Calculated properties

Rb4C12(CO3) in Pm by r2SCAN+rVV10 -> average volume per atom 15.0 A^3/atom
Ca2Rh3Si in #194 by r2SCAN meta-GGA -> average volume per atom 17.1 A^3/atom
Na2AgF4 in #64 by r2SCAN meta-GGA -> average volume per atom 13.3 A^3/atom
KBa2OsO6 in #14 by r2SCAN meta-GGA -> average volume per atom 16.2 A^3/atom
K2Pt3S4 in Fddd by DFT (PBEsol) -> average volume per atom 23.3 A^3/atom
beta-Ag2CdI4 in #82 by r2SCAN+rVV10 -> average volume per atom 36.4 A^3/atom
Pd6BePb in #123 by r2SCAN meta-GGA -> average volume per atom 15.2 A^3/atom
FeTaSe3 in #12 by r2SCAN+rVV10 -> average volume per atom 22.5 A^3/atom
CsCuS in #63 by r2SCAN+rVV10 -> average volume per atom 32.6 A^3/atom
Cs5At4Cl in P4/m, no spin by r2SCAN+rVV10 -> average volume per atom 46.8 A^3/atom
SrCoF6 in #148 by r2SCAN+U -> average volume per atom 13.7 A^3/atom
Li2MnO2 in Fdd2 by r2SCAN meta-GGA -> average volume per atom 10.1 A^3/atom [measured: Li2MnO2 (P-3m1): volume 9.38 Å³/atom (diffraction)]